First-principles data

With BLYP, we obtain for spinel MnFe2O4 (Fd-3m) a calculated electronic band gap of 0.00 eV. As measured, MnFe2O4 (Fd-3m) has an optical gap of 1.5 eV (nanostructure, 6 nm, diffuse reflectance).

With HSE06 hybrid DFT, we obtain for orthorhombic LaGaO3 (Pnma) (structure from r2SCAN relaxation) a calculated electronic band gap of 5.42 eV. Measurements on LaGaO3 (Pnma) find a band gap of 4.4 eV.

Calculations on NaVSi2O6 (C2/c) with PBE0 yield a calculated electronic band gap of 4.15 eV.

With r2SCANh, we obtain for orthorhombic SrB4O7 (Pmn21) a calculated electronic band gap of 9.00 eV. In experiments on it, the optical gap is 10.33 eV (orthorhombic Pmn21, optical absorption edge).

With r2SCANh, we obtain for CsCl-type CsI (Pm-3m) (on the r2SCAN+rVV10 structure) a calculated electronic band gap of 5.18 eV. In the lab, it shows a band gap of 6.2 eV.

Calculations on monoclinic KEuPSe4 (P21/m) (structure from r2SCAN with the rVV10 vdW correction) with LC-ωPBE yield a calculated electronic band gap of 6.64 eV. When it is measured, the band gap is 1.88 eV.

With r2SCAN0, we obtain for monoclinic ZnAs2 (P21/c) a calculated electronic band gap of 1.68 eV. Experiment gives it a band gap of 0.9 eV (298 K).

Calculations on chiolite (Na5Al3F14) with DFT (PBE) yield a calculated electronic band gap of 6.52 eV.

Calculations on ZnCr2O4 (Fd-3m) with r2SCANh yield a calculated electronic band gap of 4.04 eV.

With LAK, we obtain for orthorhombic K4Nb6O17 (Pna21) a calculated electronic band gap of 3.36 eV. As measured, it has a band gap of 3.4 eV (layered structure).

Calculations on SmAlO3 (Pnma) with revPBE+D3 (remark: 4f levels left out) yield a calculated electronic band gap of 4.81 eV.

With AM05, we obtain for Magnéli phase V5O9 a calculated electronic band gap of 0.00 eV. In the lab, it shows a band gap of 0.2 eV.

With BLYP, we obtain for beta-CdTeO3 a calculated electronic band gap of 2.60 eV. In experiments on CdTeO3 (phase not stated), the band gap is 3.9 eV (direct).

With r2SCAN0, we obtain for CaZnOS (P63mc) (on the r2SCAN structure) a calculated electronic band gap of 5.09 eV. In experiments on it, the band gap is 3.7 eV (experimental value quoted from Sambrook et al. 2007).

With DD-r2SCANH with spin-orbit coupling, we obtain for orthorhombic CaTaO2N (Pmc21) (structure from r2SCAN relaxation) a calculated electronic band gap of 3.00 eV. Experiment gives CaTaO2N (Pnma) an optical gap of 2.4 eV (powder, diffuse reflectance onset).

Calculations on empressite (AgTe) (structure from r2SCAN with the rVV10 vdW correction) with PBE0 yield a calculated electronic band gap of 1.40 eV. When AgTe (Pnma) is measured, the band gap is 0.73 eV (orthorhombic).

Calculations on Cd2SiO4 (Fddd) with PBE0 yield a calculated electronic band gap of 3.95 eV.

With HSE06 hybrid DFT, we obtain for NaCl-type TmAs (structure from r2SCAN relaxation) (remark: 4f levels left out) a calculated electronic band gap of 0.00 eV.

With HISS, we obtain for orthorhombic Ba3P3O10Cl (Pca21) (structure from r2SCAN relaxation) a calculated electronic band gap of 7.93 eV.

With QSGW, we obtain for orthorhombic MgIn2S4 (Imma) (structure from r2SCAN relaxation) a calculated electronic band gap of 2.67 eV.

Calculations on chalcopyrite CdSnAs2 with BEEF-vdW yield a calculated electronic band gap of 0.00 eV. Measurements on it find a band gap of 0.26 eV (chalcopyrite).

With r2SCAN0, we obtain for CaC2-type BaC2 a calculated electronic band gap of 3.79 eV.

With r2SCAN with its own U and V, we obtain for wolframite-type MgWO4 (structure from r2SCAN relaxation) a calculated electronic band gap of 4.37 eV. As measured, MgWO4 (P2/c) has an optical gap of 4.17 eV (at an unstated temperature, by ultraviolet–visible spectroscopy, on a sample made by solid-state reaction).

With QSGW, we obtain for orthorhombic Ba2BiInS5 (Cmc21) (structure from r2SCAN with the rVV10 vdW correction) a calculated electronic band gap of 2.98 eV. As measured, Ba2BiInS5 (Cmc21) has a band gap of 1.55 eV (UV-vis-NIR optical absorption).